Calculated properties

In experiments on Ba3O9Sb2Zn (P63/mmc), a = 5.857 Å (6-layer polytype, 295 K, powder X-ray diffraction). With revPBE+D3, we obtain for 6H-Ba3O9Sb2Zn an a-axis length of 5.881 Å and a c of 14.583 Å.